DFT results

## Ba2GaNbO6 (space group Fm-3m), +1.5% biaxial strain in the (111) plane
HSE06 results
theoretical E_g^dir: 4.675 eV

## tetragonal ZrO2
r²SCAN results
atomic volume: 11.3 Å³/atom
measured: volume = 11.16 Å³/atom (diffraction)

## AgSbO3 (space group C2/m)
r²SCAN results
atomic volume: 14.1 Å³/atom
measured: AgSbO3 (Fd-3m): volume = 13.44 Å³/atom (298 K, diffraction)

## MgPb2SnS4 (space group P2/m), -1.2% uniaxial strain along [100]
r²SCAN results
wavenumber of the lowest-lying optical phonon at the Brillouin zone centre (negative if imaginary): 31.31 cm-1

## Sr2AgIn3 (space group Cm)
BLYP results
remark: doubtful: it includes the strain energy of another functional's geometry
formation energy from the elements: -0.44 eV atom⁻¹

## Cu2HgGeTe2SSe (space group Cm), +2.4% uniaxial strain along [001]
LDA results
atomic volume: 23.9 Å³/atom

## Al3GaO4 (space group P1), +2.4% uniaxial strain along [001]
r²SCAN results
atomic volume: 14.9 Å³/atom

## Cd5S3Te2 (space group I-4m2), -0.75% uniaxial strain along [001]
GGA-PBEsol results
atomic volume: 28.1 Å³/atom

## Eu2FeH6 (space group Fm-3m), +0.5% biaxial strain in the (001) plane
MACE-MPA-0 (machine-learned potential) results
atomic volume: 10.6 Å³/atom

## ferroelectric LiNbO3 (space group R3c), -0.5% biaxial strain in the (11-20) plane
HSE06 results
remark: without LO-TO splitting
highest optical phonon frequency at Γ: 917 cm-1
measured: unstrained LiNbO3 (R-3): highest zone-centre phonon = 738 cm⁻¹ (powder, Raman scattering)

## TiBiTe2 (space group P-6m2)
GGA-PBEsol results
elastic constant C12: 30.50 GPa
elastic constant C13: 22.38 GPa
elastic constant C33: 177.7 GPa
elastic constant C44: 4.48 GPa
largest on-site spin moment: 0.134 Bohr magnetons
Poisson's ratio (Hill): 0.352

## Mg2LaCu2 (space group I4/mmm)
HSE06 results
formation energy from the elements: -0.15 eV atom⁻¹

## Mg6Al2N (space group Fm-3m)
WC results
atomic volume: 18.4 Å³/atom

## Ga2Al2P3Sb (space group R3m), +6.75% shear strain between [0001] and [1-100]
SCAN results
theoretical E_g: 0.33 eV

## SrNi3 (space group R-3m)
GGA-PBEsol results
atomic volume: 17.6 Å³/atom

## Lu3AgGa2 (space group P4/mmm)
r²SCAN+D3(BJ) results
DOS within ~0.2 eV of E_F: 0.569 states/eV per atom

## AlB4N4P (space group R3m)
HSE06 results
theoretical E_g^dir: 2.355 eV

## ordered GaTe0.5S2.5 (space group P1)
GGA-PBEsol results
static dielectric constant κ: 13.3

## ordered Mg0.25Zn0.75S0.25Se0.75 (space group P3m1)
r²SCAN+D4 results
theoretical E_g^dir: 2.245 eV

## Zr2PtCuAl4 (space group Amm2)
r²SCAN results
DOS within ~0.2 eV of E_F: 0.508 states/eV per atom

## ordered TlGaS1.5Te0.5 (space group P3m1), at 1 GPa
r²SCAN+D3(BJ) results
wavenumber of the lowest-lying optical phonon at the Brillouin zone centre (negative if imaginary): 20.30 cm-1

## Pb2GeSi5 (space group P3m1)
r²SCAN results
calculated density: 5.236 g/cm³
average distance from each atom to its closest neighbor: 2.477 Å
a-axis length: 4.099 Å
c-axis length: 13.67 Å
average Pb-site bond length (4 nearest neighbors): 2.611 Å

## AgCuF6 (space group R-3)
r²SCAN+D4 results
reciprocal of the direction-averaged inverse hole effective mass: 1.492 m_0
largest on-site spin moment: 1.077 Bohr magnetons

## AuAg4Sn (space group C2/m)
PBEsol+SOC results
DOS within ~0.2 eV of E_F: 0.283 states/eV per atom